Calculated properties

Calculations on BaGeP₂ (I4̄2d, no. 122) with CAM-B3LYP yield a calculated band gap of 3.63 eV.
Calculations on Cd substituting for In in Ir5InAl4 (P4/mmm) (1 in 4) with PET-MAD-S 1.6 (machine-learned potential) yield a substitution energy of 0.29 eV.
With r²SCAN, we obtain for Zr₄Ni₄LiAg (P4/m, no. 83) a formation energy of -0.32 eV per atom.
With GGA-PBEsol, we obtain for Pb incorporated on the Y sublattice (Pb_Y) in delafossite YCuO₂ (R3̄m, no. 166) (1 in 7) a substitution energy of 7.01 eV.
With mBEEF, we obtain for InGaAs2 (Cmmm) (remark: doubtful: it includes the strain energy of another functional's geometry) a formation energy of -0.30 eV per atom.
Calculations on Ca incorporated on the Mg sublattice (Ca_Mg) in MgCdZnO₃ (C2/m, no. 12) (1 in 6) with GGA-PBEsol yield a substitution energy of -0.74 eV.
With r2SCAN+D3(BJ), we obtain for Hf substituting for Zr in 1T-ZrTe2 (P-3m1) (1 in 9) a substitution energy of 0.23 eV.
Calculations on neutral Pd on the Mg site (Pd_Mg) in MgHfPd₂ (P6₃/mmc, no. 194) (32-atom cell, from the pure elements) with HSE (remark: doubtful: it includes the strain energy of another functional's geometry) yield an E_form of 0.05 eV.
Calculations on Cr substituting for Al in Ta2AlC MAX phase (P63/mmc) (1 in 8) with HSE12s (remark: doubtful) yield a cell spin magnetic moment of 3.815 Bohr magnetons.
With r2SCAN+SOC, we obtain for the Ba₂PtSi(112̄0) surface (R3m, no. 160) (6.5 Å film) a density of states N(E) averaged over approximately EF ± 0.2 eV of 0.997 states/eV per atom.
Calculations on Sn substituting for As in lautite (CuAsS) (Pnma) (1 in 16) with HSE12s yield a density of states N(E) averaged over approximately EF ± 0.4 eV of 0.108 states/eV per atom.
Calculations on the HfTi₂Al₂(100) surface (P4/mbm, no. 127) (7.4 Å film) with r²SCAN yield a γ_surf of 2.13 J/m².
With r²SCAN, we obtain for a neutral vacancy on the Te sublattice (V_Te) (site 2 of 2) in Pt₃SeTe₅ (P31m, no. 157) (27-atom cell) a mean radial displacement of the defect's first coordination shell (positive outward) of 0.106 Å and a displacement d_max of the most displaced host atom of 0.202 Å.
Calculations on a neutral As vacancy (site 1 of 2) in In2Ga2PAs3 (C2) (32-atom cell) with r²SCAN yield a mean radial displacement of the defect's first coordination shell (positive outward) of -0.100 Å and a displacement d_max of the most displaced host atom of 0.549 Å.
With r2SCAN+SOC, we obtain for SrPd₂Ga (P6₃/mmc, no. 194) a density of states N(E) averaged over approximately EF ± 0.2 eV of 0.433 states/eV per atom.
In experiments on GaSe (P-6m2), the band gap is 2.03 eV (300 K, quoted from Bube 1960). With r2SCAN+rVV10, we obtain for 2H ε-GaSe a calculated maximum gap around the Fermi energy of 1.425 eV and a calculated energy gap between occupied and unoccupied states of 1.425 eV.
With r²SCAN, we obtain for V₂WSiGe₅ (P1, no. 1) a mean bond length at the Ge site for 10-fold coordination of 2.688 Å.
With r2SCAN+D3(BJ), we obtain for an atomically thin sheet of At₂Br (C2, no. 5) (1 layer) a mean nearest-neighbour (NN) spacing of 2.864 Å, a thickness between the outermost atoms of 4.421 Å, a cell parameter a of 4.624 Å and a lattice constant b of 12.42 Å.
Calculations on a neutral vacancy on the Na sublattice (V_Na) in ordered Cs₀.₅K₀.₅NaTe (P4mm, no. 99) (24-atom cell) with r²SCAN (remark: doubtful) yield a cell spin magnetic moment of 0.999 Bohr magnetons.
With r²SCAN, we obtain for a neutral vacancy on the Ca sublattice (V_Ca) in CaLaZn (I4mm, no. 107) (27-atom cell) a mean radial displacement of the defect's first coordination shell (positive outward) of 0.106 Å and a displacement d_max of the most displaced host atom of 0.278 Å.
Measurements on ErAu2In (Fm-3m) find a volume of 20.21 Å³/atom (diffraction). With r²SCAN, we obtain for ErAu2In (Fm-3m) a volume per atom of 20.8 Å^3/atom.
Experiment gives SrHfO3 (cubic perovskite, Pm-3m) a band gap of 6.1 eV. With evGW@r2SCAN, we obtain for SrHfO₃ (R3̄c, no. 167) a calculated maximum gap around the Fermi energy of 6.263 eV and a calculated energy gap between occupied and unoccupied states of 6.263 eV.
Calculations on the (100) surface of V5Cr4 (I4/mmm) (8.7 Å film) with GGA-PBEsol yield a γ_surf of 3.77 J/m².
Experiment gives HfO2 (phase not stated) an electron affinity of 2.7 eV. Calculations on the HfO₂(001) surface (C2/m, no. 12) (8.1 Å film) with r²SCAN yield an EA of 3.58 eV.
Calculations on BaCu₂Si (Pmmn, no. 59) with MACE-MPA-0 (machine-learned potential) yield a volume per atom of 22.0 Å^3/atom.
With GGA-PBEsol, we obtain for the CaIrO3-type NaCoF₃(110) surface (8.5 Å film) (remark: doubtful: the cell isn't fully relaxed) an EA of 4.42 eV.
Calculations on the Sc₄Pd₂NiZn(112̄0) surface (R3̄m, no. 166) (6.9 Å film) with HSE (remark: doubtful: it includes the strain energy of another functional's geometry) yield a γ_surf of 1.27 J/m².
With r²SCAN, we obtain for ordered Zr₀.₅Ti₃.₅AuAg (I4mm, no. 107) a formation energy of -0.22 eV per atom.
With MACE-MPA-0 (machine-learned potential), we obtain for Nb incorporated on the W sublattice (Nb_W) (next to 6 Te) in ordered W₀.₅Mo₀.₅S₀.₂₅Te₁.₇₅ (P3m1, no. 156) (1 in 6) (remark: doubtful: it includes the strain energy of another functional's geometry) a substitution energy of -1.05 eV.
With HSE, we obtain for the Ga₂S₂Te(010) surface (Cc, no. 9) (6.9 Å film) an ionization potential of 6.05 eV.
With HSE, we obtain for Nb₂RuSi₂ (C2/m, no. 12) a calculated energy gap between occupied and unoccupied states of 0.133 eV.
Calculations on a (101) film of Mg5PdAg4 (about 13 Å thick ({510} on the underlying cubic axes), with Cu for the outermost Ag) with r²SCAN yield a work function φ of 3.73 eV.